Calculated properties

formula; symmetry; theory; remark; result; measured
Hf2ReS3Te3; P3m1, trigonal; r2SCAN+rVV10; -; minimum optical phonon frequency ω_min at the Γ point (imaginary modes negative) 16.41 cm-1; -
BLaN2; R-3m, rhombohedral; r²SCAN; -; mean atomic volume 16.8 Å3/atom; BLaN2 (P-1): volume = 12.64 Å³/atom (diffraction)
AlNbO4; I41md; HSE06; -; calculated E_gap 3.76 eV; -
AsCa2Mg2P3Sr2; Cm, monoclinic; PBEsol; -; effective mass of electrons 0.33 m₀; -
TiNiCo4; F-43m; EAM (force field); -; mean atomic volume 12.5 Å3/atom; -
AlGa2N2P; P3m1, trigonal; PBEsol; -; minimum optical phonon frequency ω_min at the Γ point (imaginary modes negative) 94.67 cm-1; -
Cr2Ir; Fd-3m, cubic; r²SCAN; without LO-TO splitting; maximum zone-center phonon frequency (no LO-TO splitting) 288 cm-1; -
orthorhombic MgSiN2; Pna21; optB88-vdW; -; mean atomic volume 10.9 Å3/atom; -